At the GGA-PBE level, a sheet of In3GaSe3S (+2.4% biaxial strain in its plane) shows an electron effective mass of 0.18 m_e.
At the PET-OMat-S (machine-learned potential) level, L11 CuPt (R-3m, #166) (+2% uniaxial strain along [0001]) shows a strain energy per atom of 3.807 meV/atom and a uniaxial stress (tension positive) of 4.413 GPa.
According to GGA-PBE, BaO3Pb (Pm-3m, #221) (on the lattice of BaMoO3) has an average nearest-neighbor distance of 2.201 Å and an average of the 6 shortest interatomic distances from the Pb site of 2.032 Å.
According to GGA-PBEsol, Al12CrMoTi2 (P4/mmm, #123) has a formation enthalpy of -0.32 eV atom⁻¹.
At the PBE0 level, In2N7Sc5 (C2/m, #12) (C2/m order with 33% unlike pairs) (remark: doubtful: it includes the strain energy of another functional's geometry) shows a ΔE relative to the C2/m ordered structure (38% unlike pairs) of 0.804 meV/atom.
At the PBE+D3(BJ) level, AlPS2Te2 (C2, #5) shows a harmonic mean of the directional hole effective masses of 0.826 m_e, a G_VRH of 7.00 GPa and an aggregate Young's modulus Y (VRH) of 18.06 GPa.
According to LDA, BrHgI (P-4m2, #115) has a theoretical bandgap of 0.90 eV. Experimentally, BrHgI (alloy, Cmc21) has a band gap of 2.7 eV (approximate absorption edge from UV-vis diffuse reflectance).
At the PET-OMat-S (machine-learned potential) level, AlGeSr (P-6m2, #187) (remark: without LO-TO splitting) shows a top zone-centre optical mode of 347 cm⁻¹.
At the r²SCAN level, Nb2O10TaV (Pm, #6) (-1% uniaxial strain along [010]) shows an electron effective mass of 2.05 m_e.
At the rigid-ion Morse (force field) level, Mg3ZnO4 (R-3m) shows a stiffness matrix element C44 of 100.4 GPa, a Poisson's ratio (Hill) of 0.251, a polycrystalline longitudinal elastic wave velocity vl of 8.355 km/s, an isotropic aggregate VS of 4.818 km/s and a θD from elastic constants of 754.4 K.
At the MACE-MPA-0 (machine-learned potential) level, RuIrSi4 (R-3m) (remark: doubtful: it relaxed to a cell whose proportions differ from the given one's by over 8%) shows a stiffness matrix element C11 of 214.6 GPa, a stiffness matrix element C12 of 167.5 GPa, a stiffness matrix element C13 of 154.5 GPa, a stiffness matrix element C33 of 214.4 GPa and a stiffness matrix element C44 of 7.07 GPa.
At the r²SCAN level, ordered W0.375Mo0.625N (P-6m2, #187) (at 10 GPa) shows a D(E) averaged from about 0.4 eV below to about 0.4 eV above EF of 0.349 states/eV per atom.